Computed values

an ordered Mg₀.₅Cd₀.₂₅Zn₀.₂₅O(0 1 0) slab (space group Cm) (8.4-Å-thick slab) was studied in WC, where its computed bandgap equals 1.63 eV. Within HSE06@PBE, an ultrathin sheet of ordered In₀.₅Ga₀.₅S₀.₅Se₀.₅ (space group R3m) (N = 3 layers) is found to have a computed bandgap of 1.52 eV. SnSiO4 (space group P-421m) was studied in HSE06@PBE, where its computed bandgap equals 3.59 eV. Within DFT-PBE, CoFeP (space group Pnma) is found to have a computed bandgap of 0.00 eV. Within DFT-HSE06, GeSb2Se4 (space group R3m) (remark: doubtful: the step to a band edge, which was taken from another method's bands, may not hold here) is found to have a computed bandgap of 0.33 eV. a LaNaOSe(112̄0) slab (space group R3m) (6.0-Å-thick slab) was studied in HSE06@PBE, where its computed bandgap equals 2.64 eV. CoRe₃ (space group P6₃/mmc) was studied in r2SCAN+rVV10, where its computed bandgap equals 0.00 eV. a NbCrC₂(112̄0) slab (space group P6̄m2) (8.7-Å-thick slab) was studied in DFT-r2SCAN (remark: doubtful), where its computed bandgap equals 0.00 eV. Within DFT-HSE06, ordered SnPb₃Se₂.₅S₁.₅ (space group Pm) is found to have a computed bandgap of 0.29 eV. Within DFT-HSE06, an ultrathin sheet of ZnPbO₂ (space group P4mm) (thickness 1 layer) is found to have a computed bandgap of 2.95 eV. Within HSE06@PBE, an ordered AlP₀.₅As₀.₅(112̄0) slab (space group R3m) (7.9-Å-thick slab) is found to have a computed bandgap of 1.91 eV. Within PW91, antifluorite Li₂S is found to have a computed bandgap of 3.38 eV. a beta-Ge₃N₄(0001) slab (space group P6₃/m) (6.2-Å-thick slab) was studied in HSE06@PBE, where its computed bandgap equals 2.41 eV. a wurtzite AlAs(101̄0) slab (space group P6₃mc) (10.4-Å-thick slab) was studied in HSE06@PBE, where its computed bandgap equals 2.23 eV. Experiment gives bulk AlAs (F-43m) a band gap of 2.16 eV (298 K). A (101̄0)-oriented slab of Ru (~7 Å thick, outermost Ru replaced by Ir) was studied in DFT-PBE, where its computed bandgap equals 0.00 eV. an ordered AlP₀.₇₅As₀.₂₅(0 1 0) slab (space group Cm) (9.8-Å-thick slab) was studied in DFT-HSE06, where its computed bandgap equals 1.60 eV. Within BLYP, an ordered Ni₂Ge₀.₅Si₀.₅(0 1 0) slab (space group Pmn2₁) (15.0-Å-thick slab) is found to have a computed bandgap of 0.00 eV. an ordered Ga₀.₅Al₀.₅As(112̄0) slab (space group P3m1) (4.0-Å-thick slab) was studied in HSE06@PBE, where its computed bandgap equals 2.62 eV. Within HSE06@PBE, Ag₃LiO₂ (space group R3̄m) is found to have a computed bandgap of 1.77 eV. an In(0001) slab (space group P6₃/mmc) (13.6-Å-thick slab) was studied in rSCAN, where its computed bandgap equals 0.00 eV. In experiments on bulk In (I4/mmm), the band gap is 0 eV (a metal, no gap). ordered Cs₀.₅Li₀.₅Br (space group P4/nmm) was studied in DFT-PBEsol, where its computed bandgap equals 4.21 eV. zinc-blende AlN was studied in GW (G₀W₀@PBE), where its computed bandgap equals 4.78 eV. Measurements on AlN (F-43m) find a band gap of 5.34 eV (zincblende). Within RPBE, ordered Mg₀.₂₅Zn₀.₇₅Te (space group P4̄3m) is found to have a computed bandgap of 1.26 eV. In the lab, Mg0.25Zn0.75Te (alloy, F-43m) shows a band gap of 2.4 eV (UV-vis-NIR transmittance). Within BLYP, ordered Sr₁.₅Ca₀.₅HgSn (space group P4̄m2) is found to have a computed bandgap of 0.23 eV. Within DFT-PBEsol, WMo3 (space group R-3m) is found to have a computed bandgap of 0.00 eV. Within HSEsol, a NbAlO₄(0 1 0) slab (space group Pnc2) (6.9-Å-thick slab) is found to have a computed bandgap of 4.26 eV. Sr₂OS (space group R3̄m) was studied in PBE0@PBE, where its computed bandgap equals 4.25 eV. Within HSE06@PBE, an ultrathin sheet of GaTe (space group R3m) (N = 4 layers) is found to have a computed bandgap of 0.86 eV. As measured, GaTe (C2/m) has a band gap of 1.67 eV (nanostructure, 4 layers, room-temperature photoluminescence peak). The (010) surface of HfZrO4 (space group Pmmn) (3.6 Å film) was studied in DFT-PBEsol, where its computed bandgap equals 3.66 eV. Within DFT-PBEsol, Ba₂AsSbO₆ (space group P4/mmm) is found to have a computed bandgap of 0.00 eV. Within DFT-PBEsol, a (001)-oriented slab of SrSi₂ (~8 Å thick, outermost Si replaced by Ga) is found to have a computed bandgap of 0.00 eV. Within DFT-PBE, the (11-20) surface of Al2CS (space group R3m) (3.5 Å film) is found to have a computed bandgap of 1.84 eV.